rev-vdW-DF2 predicts that SnGeSTe (Pm) has a cell volume per atom of 26.5 A^3/atom. DFT (r2SCAN) gives Mo4W5 (C2/m) (-1% biaxial strain in the (001) plane) a DOS near E_F (about ±0.2 eV) of 0.471 states/eV per atom, a strain energy of 5.870 meV atom⁻¹ and a mean in-plane stress σ_∥ (positive = tensile) of -5.771 GPa. DFT (r2SCAN) predicts that Ag5Au2 (I4/mmm) (+1% biaxial strain in the (100) plane) has a theoretical bandgap of 0.00 eV. rVV10 gives face-centered cubic Rn a theoretical bandgap of 4.30 eV. DFT (LDA) predicts that Ca₆SO₂Cl₆ (P3̄1m) has an orientationally averaged effective hole mass (harmonic average) of 1.251 m₀. PET-MAD-S 1.6+D3(BJ) (machine-learned potential) predicts that CO₂ phase III (+1.5% biaxial strain parallel to (010)) (remark: without LO-TO splitting) has a top zone-centre optical mode of 2304 1/cm. Experiment gives CO2 (alpha-CO2 (cubic), Pa-3) a highest zone-centre phonon of 2344 cm⁻¹ (film, 65 K, infrared transmission spectroscopy). DFT (LDA) gives FeCuS3 (R-3) a DOS near E_F (about ±0.2 eV) of 0.978 states/eV per atom and a maximum atom-resolved spin moment of 0.000 μ_B. DFT (LDA) gives antiperovskite Li₃SeH (+0.5% biaxial strain parallel to (111)) a theoretical smallest valence-to-conduction band gap at the same k-point of 4.122 eV. DFT-PBEsol predicts that scandium gallium nitride (ScGaN₂) (P3m1) (at 1.5 gigapascals) has a CBM effective mass of 0.22 m₀. hybrid DFT (HSE06) predicts that Pt2Si3 (P-4c2) (remark: doubtful: it includes the strain energy of another functional's geometry) has a formation enthalpy of -0.26 eV per atom. PET-OMat-S (machine-learned potential) predicts that RuAsSe (P2₁/c) has a cell volume per atom of 18.0 A^3/atom. optB88-vdW predicts that barium nitride (Ba₂N) (R3̄m) has a DOS near E_F (about ±0.2 eV) of 0.649 states/eV per atom and an average Fermi velocity of 2.793 10⁵ m/s. hybrid DFT (HSE06) gives Co3Pt3Cu (Cm) (+4.5% shear strain between [001] and [010]) (remark: doubtful: the run may have ended in a false, metastable or unconverged electronic or spin state) a net magnetic moment μ of 1.03 μB per atom. DD-r²SCANH predicts that wurtzite ZnTe (P63mc) (-1.6% biaxial strain in the (10-10) plane) has a theoretical smallest valence-to-conduction band gap at the same k-point of 2.434 eV. In experiments on ZnTe (P63mc), the band gap is 2.3 eV (nanostructure, micro-photoluminescence of single nanowires at room temperature). DFT-PBEsol predicts that Pt5Co2Sn (I4/mmm) (on the lattice of Ni5Co2Sn) has a DOS near E_F (about ±0.2 eV) of 0.651 states/eV per atom, a spin polarization near the Fermi level of -27.36 %, a modulus of rigidity (Hill average) of 213.4 GPa, a Young's modulus (Voigt–Reuss–Hill average) of 580.9 GPa, a C11 of 914.4 GPa and a C12 of 645.9 GPa. hybrid DFT (HSE06) predicts that Mg₂Mn₂S₃Se (Cm) (+3% strain along the [001] axis, no transverse cell relaxation) has a net magnetic moment μ of 0.00 μB per atom. MACE-MPA-0 (machine-learned potential) predicts that cadmium tin selenide (Cd₂SnSe₃) (P3̄m1) has a C44 of 23.93 GPa, a Poisson's ratio (Voigt–Reuss–Hill average) of 0.326, a longitudinal wave velocity of the polycrystalline aggregate of 3.550 km/s, a transverse sound velocity v_t of the polycrystalline aggregate of 1.805 km/s and a Debye temperature from elastic constants of 205.9 K. PET-OMAD-S (machine-learned potential) predicts that In₃GaAs₃Bi (P4/mmm) has a formation enthalpy of 0.06 eV per atom. DFT (LDA) gives HfMoS2Te2 (P-6m2) (remark: doubtful: it includes the strain energy of another functional's geometry) a formation enthalpy of -0.90 eV per atom. hybrid DFT (HSE06) gives Ag2Co5Cu (Cmmm) a DOS near E_F (about ±0.2 eV) of 0.327 states/eV per atom, a spin polarization near the Fermi level of -31.45 % and a maximum atom-resolved spin moment of 2.128 μ_B. DFT (LDA) predicts that iron rhodium sulfide (FeRh₂S₄) (P1̄) (uniaxial strain ∥ [001]: +2%) has a DOS near E_F (about ±0.4 eV) of 0.580 states/eV per atom and a maximum atom-resolved spin moment of 0.981 μ_B. SevenNet-l3i5 (machine-learned potential) gives Cu6BiSn (P-6m2) a bulk modulus of 87 GPa. PET-OMat-S (machine-learned potential) gives cerium palladium arsenide (CePdAs₂) (P4/nmm) a C44 of 50.75 GPa, a Poisson's ratio (Voigt–Reuss–Hill average) of 0.280, a longitudinal wave velocity of the polycrystalline aggregate of 4.435 km/s, a transverse sound velocity v_t of the polycrystalline aggregate of 2.452 km/s and a Debye temperature from elastic constants of 298.5 K. DFT (r2SCAN) gives Ca2SnS2Se2 (I4/mmm) a DOS near E_F (about ±0.2 eV) of 0.221 states/eV per atom. DFT (r2SCAN) gives NiPbBr6 (R-3) (remark: doubtful: the gap is so narrow that the bands may be crossed or inverted) a theoretical smallest valence-to-conduction band gap at the same k-point of 0.406 eV. optPBE-vdW gives Sn₂TiS₂Se₄ (P3̄m1) a cell volume per atom of 25.3 A^3/atom. HISS+SOC predicts that body-centered cubic Nb (-1.6% biaxial strain parallel to (110)) has a DOS near E_F (about ±0.2 eV) of 1.203 states/eV per atom, an average Fermi velocity of 6.754 10⁵ m/s, a strain energy of 5.932 meV atom⁻¹ and a mean in-plane stress σ_∥ (positive = tensile) of -3.192 GPa. SevenNet-0 (machine-learned potential) gives cobalt manganese vanadium oxide (CoMn₂VO₆) (R3) (remark: without LO-TO splitting) a top zone-centre optical mode of 628 1/cm. hybrid DFT (HSE06) predicts that Ba2MoWO8 (I-4) has a cell volume per atom of 16.9 A^3/atom. TASK gives cadmium mercury zinc sulfide (Cd₂HgZnS₄) (Cm) a theoretical smallest valence-to-conduction band gap at the same k-point of 1.920 eV. DFT (LDA) gives Ni3GeTe2 (P63/mmc) a DOS near E_F (about ±0.4 eV) of 0.585 states/eV per atom. rVV10 predicts that C₇H₃F₂P (P2₁/m) has a min. optical phonon freq. at Γ (imag. as negative) of 38.33 1/cm.